DFT results

formula, space group, case, functional, remark, result, measured
CoPtNi2Si4, Pm, -, optB88-vdW, -, density of states within about 0.2 eV of the Fermi level 0.279 states/eV per atom, -
VNbS2Se2, P3m1, on the lattice of MoNbS2Se2, PBE+D3(BJ), -, density of states within about 0.2 eV of the Fermi level 0.620 states/eV per atom; spin polarisation near the Fermi level -17.30 %; largest spin moment on one atom 0.805 μB, -
BiCsO₃, Pm3̄m, "[001] axis strained by -2.4%, remaining dimensions unchanged", DFT (LDA), doubtful, density of states within about 0.2 eV of the Fermi level 0.642 states/eV per atom, -
B8 FeO, P6₃/mmc, "[112̄0] axis strained by +4.5%, remaining dimensions unchanged", DFT-PBE, -, "density of states within about 0.2 eV of the Fermi level 0.853 states/eV per atom; mean Fermi velocity 1.851 10⁵ m/s; largest spin moment on one atom 3.231 μB; energy relative to the unstrained cell 12.29 meV/atom; uniaxial stress, positive in tension 8.767 GPa", "FeO (Fm-3m): ordered moment 4.03 μB (for Fe, for the composition Fe₀.₉₉O, at 8 K, by neutron diffraction, on a powder)"
TlCd₃, R3̄m, -, DFT-PBE, -, density of states within about 0.2 eV of the Fermi level 0.342 states/eV per atom; shear modulus (Hill average) 4.00 GPa; Young's modulus (Hill average) 11.51 GPa; elastic constant C11 33.13 GPa; elastic constant C12 27.24 GPa; elastic constant C13 30.16 GPa, -
MgAg2Au, Fm-3m, -, DFT-r2SCAN, -, density of states within about 0.2 eV of the Fermi level 0.283 states/eV per atom; mean Fermi velocity 12.97 10⁵ m/s, -
Si₂CGe, R3m, "(0001) biaxial strain, ε = +1.6%", DFT-PBE, -, density of states within about 0.2 eV of the Fermi level 0.193 states/eV per atom, -
NiPdGe₂, Pmn2₁, "(001) biaxial strain, ε = +2.25%", rev-vdW-DF2, -, density of states within about 0.2 eV of the Fermi level 0.305 states/eV per atom, -
ZrN, P6₃/mmc, -, optB88-vdW, -, density of states within about 0.2 eV of the Fermi level 0.317 states/eV per atom, -
tetragonal HfH₂, -, -, DFT (LDA), -, density of states within about 0.2 eV of the Fermi level 0.166 states/eV per atom; mean Fermi velocity 5.185 10⁵ m/s; shear modulus (Hill average) 36.39 GPa; Young's modulus (Hill average) 101.8 GPa; elastic constant C11 272.1 GPa; elastic constant C12 117.9 GPa, -
WPCl, P-6m2, -, PBE+D3(BJ), -, density of states within about 0.2 eV of the Fermi level 0.645 states/eV per atom, -
CsCl-type AgLi, -, -, DFT-r2SCAN, -, density of states within about 0.2 eV of the Fermi level 0.277 states/eV per atom; mean Fermi velocity 10.76 10⁵ m/s; shear modulus (Hill average) 12.03 GPa; Young's modulus (Hill average) 33.11 GPa; elastic constant C11 46.75 GPa; elastic constant C12 43.31 GPa, -
VTaSe₅, I4mm, at 3 GPa, DFT-PBE, -, density of states within about 0.2 eV of the Fermi level 0.639 states/eV per atom, -
ordered Ta₀.₅Nb₀.₅S₂, P6̄m2, "(0001) biaxial strain, ε = +1.6%", rVV10, -, "density of states within about 0.2 eV of the Fermi level 0.912 states/eV per atom; energy relative to the unstrained cell 7.341 meV/atom; mean in-plane stress, positive in tension 3.504 GPa", -
AgNi, Cmmm, -, revTPSS, doubtful, density of states within about 0.2 eV of the Fermi level 0.965 states/eV per atom; spin polarisation near the Fermi level -53.16 %, -
Ga₃PSb₂, P3m1, -, DFT-PBE, -, density of states within about 0.2 eV of the Fermi level 0.055 states/eV per atom, -